TlGa4AlP6 (P3m1) by r2SCAN → volume per atom 21.4 Å³/atom
SiO2 (P21/c), +1.5% biaxial strain in the (100) plane by r2SCAN → volume per atom 15.0 Å³/atom; vs expt.: unstrained SiO2 (P3121): volume = 12.58 Å³/atom (diffraction)
BaTa2S6 (P-31m) by SevenNet-l3i5 (machine-learned potential) → volume per atom 26.6 Å³/atom
ordered Cd0.25Mg0.75S (Pmm2) by r2SCAN → volume per atom 23.3 Å³/atom
BaB2SiTe6 (P1) by HSE06 → volume per atom 29.2 Å³/atom
Ag3VTe4 (P-43m) by TM → volume per atom 30.5 Å³/atom
CoSi (Pnma), -1.2% isotropic strain within the (001) plane by PBEsol → volume per atom 11.1 Å³/atom
L12 VPd3 by PET-OMat-S (machine-learned potential) (remark: not the ground state) → volume per atom 14.8 Å³/atom; vs expt.: VPd3 (I4/mmm): volume = 14.34 Å³/atom (diffraction)